Q: What does PET-OMAD-S (machine-learned potential) give for tetragonal Co2RuTa [#123]?
A: The mean atomic volume is 12.5 Å³ per atom.

Task: estimate the mBJ result for tetragonal ordered Ge0.5Si0.5C [#115] (+2% biaxial (100) strain at constant perpendicular cell length).
Answer: calculated min. direct gap 2.482 eV

Q: What does TPSS give for tetragonal AlGa2InP4 [#121]?
A: The calculated min. direct gap is 1.704 eV.

Task: estimate the PBEsol result for β-cobalt aluminide.
Answer: mean density of states in a window of roughly ±0.2 eV centred on EF 0.419 states/eV per atom, Drude plasma energy ħω_p averaged over directions 4.035 eV, bulk resistivity × MFP, directional mean 17.04 10⁻¹⁶ Ω m², basal-plane Drude plasma energy ħω_p 3.995 eV, Drude plasma energy ħω_p along the c axis 3.993 eV and basal-plane resistivity scaling figure of merit (ρ0λ) 17.16 10⁻¹⁶ Ω m²

Task: estimate the r2SCAN result for hexagonal AgPt2Ti [#187].
Answer: calculated band gap 0.00 eV

Experiment gives C (diamond, Fd-3m) at ambient pressure a smallest direct gap of 7.02 eV (single crystal, 295 K, type IIb, optical).
Q: What does PBEsol give for diamond (carbon) (P = 9 GPa)?
A: The calculated min. direct gap is 5.615 eV.

Measurements on ZnO (P63mc) find a volume of 11.90 Å³/atom (293 K, diffraction).
Task: estimate the LDA result for B3 zinc oxide.
Answer: mean atomic volume 11.4 Å³ per atom

Task: estimate the PBEsol result for rock-salt CaO [Fm-3m] (+3.6% biaxial strain in the (001) plane, other dimensions held).
Answer: harmonic mean of the directional hole effective masses 0.840 m_e, strain energy Es 26.52 meV atom⁻¹ and mean in-plane normal stress in the tension-positive convention 8.130 GPa

Q: What does r2SCAN give for cubic MoTi [#221]?
A: The mean atomic volume is 15.7 Å³ per atom.

Task: estimate the PBE result for orthorhombic Ga4Sr [#69].
Answer: mean density of states in a window of roughly ±0.4 eV centred on EF 0.267 states/eV per atom

Q: What does PBEsol give for ZrTa2C3 [P-3m1]?
A: The resistivity ρ at 300 K is 17.1 μΩ-cm.

When unstrained LaAlGe (I41md) is measured, the volume is 23.23 Å³/atom (diffraction).
Task: estimate the revPBE result for tetragonal lanthanum aluminum germanide [#109] ((001) biaxial strain, ε = +2.4%).
Answer: mean atomic volume 25.0 Å³ per atom